Calculated properties

Compound  Space group  System  Theory  Net moment [μB per atom]  experiment
TiRuGe2O8  Imm2  -  PBEsol  0.1  -
Fe₂CoPt₃Ni₂  R3m, rhombohedral  -  revPBE  1.2  -
Cr₂Se₂Te  R3m, rhombohedral  free-standing 2D crystal, 1 layer  LDA  1.2  -
(110) MnFePdNi surface  Pmm2, orthorhombic  6.4 Å film  PBEsol  1.9  -
MnSO₄  Cmcm, orthorhombic  -  rSCAN  0.8  -
L12 Ni3Fe  Pm-3m  -  PBE  1.2  saturation moment per atom 1.183 μB (magnetic induction)
Co3Pd  Imm2  (100) surface, 6.4 Å film  PBE  1.5  -
(112̄0) CoPdNi surface  P3m1, trigonal  6.5 Å film  PBEsol  1.0  -